formula; symmetry; experiment; method; atomic volume [Å^3/atom]
fcc calcium; Fm-3m, #225; volume 43.34 Å³/atom (diffraction); B3LYP; 43
potassium trihydrogen selenite; Pbcn, #60; -; DFT (LDA); 12
In2Na2GeS6; Cc, #9; volume 25.07 Å³/atom (293 K, diffraction); DFT (r2SCAN); 26
titanium nitride; -; volume 9.51 Å³/atom (diffraction); MS2; 9
niobium tin carbide MAX phase; P63/mmc, #194; -; HSE06+D3; 15
Li2WO6Te; P21/c, #14; volume 12.21 Å³/atom (293 K, diffraction); vdW-DF3-opt2; 12
Pt3Ho; Pm-3m, #221; volume 16.78 Å³/atom (diffraction); revTPSS; 17
beta-cadmium diphosphide; -; volume 23.04 Å³/atom (diffraction); hybrid DFT (HSE06); 23
rocksalt silver chloride; -; volume 21.33 Å³/atom (diffraction); HSEsol; 21
uranium diarsenide; P4/nmm, #129; volume 21.15 Å³/atom (diffraction); DFT (r2SCAN); 22
CsGeB3O7; Pna21, #33; volume 13.69 Å³/atom (293 K, diffraction); vdW-DF-cx; 14
PtMo; Pmma, #51; -; RPBE; 16
rhodium; -; volume 13.75 Å³/atom (diffraction); optB86b-vdW; 14
Cu3Ba2NaS5; C2/m, #12; volume 21.12 Å³/atom (150 K, diffraction); hybrid DFT (HSE06); 22
V2GeC MAX phase; -; -; r2SCAN+rVV10; 12
sodium manganese trifluoride; Pnma, #62; volume 12.76 Å³/atom (diffraction); PBE0; 13